Computed values

Crystal, Symmetry, Theory, Remark, Magnetic moment [μB per atom], lab value
LuFe2Si2, I4/mmm, r2SCAN, -, 0.99, -
Bi2HgO2Se2, P-4m2, HSE06+D3, -, 0.00, -
AgF8Pb, P-1, r2SCAN, -, 0.00, -
Br8MnTi2, C2/m, r2SCAN+U+rVV10, -, 0.00, -
Ir3PPd, P4/nmm, r2SCAN, -, 0.00, -
As2BaCdLi2, Pmc21, r2SCAN, -, 0.00, -
Cu2KTe2, I4/mmm, r2SCAN, -, 0.00, -
CuLiNa2S2, Ibam, PBE, -, 0.00, -
Ag2O2Sr, I41/amd, PBE, -, 0.00, -
CaO6, C2/m, r2SCAN, -, 0.00, -
AgAsS2, Cc, PBE, -, 0.00, -
FeMoO3, P-1, r2SCAN+U, -, 0.00, -
UIrSi3, I4mm, PBE, -, 0.00, "saturation moment per atom 0.132 μB (single crystal, in a saturating field, along c, 2 K, magnetisation)"
GeN3P, C2/c, r2SCAN+rVV10, -, 0.00, -
GeMn2N4, Fd-3m, r2SCAN, -, 0.00, -
Ni3SiV2, P63/mmc, r2SCAN, -, 0.65, -
LiMoO7P2, C2, r2SCAN, -, 0.00, -
C6CuLi5N6, P31m, r2SCAN, -, 0.00, -
wulfenite (lead molybdenum oxide), I41/a, r2SCAN+rVV10, -, 0.00, -
caesium metaphosphate (CsPO3), Pbcm, r2SCAN, -, 0.00, -
AuCsLu2O4, P-6m2, HSE06, -, 0.00, -
Pt3Y2Zn14, R-3m, r2SCAN, -, 0.00, -
NNdO2V, Pna21, r2SCAN, 4f moments left out, 0.00, -
Ag2KS4Sb, I-42m, r2SCAN, -, 0.00, -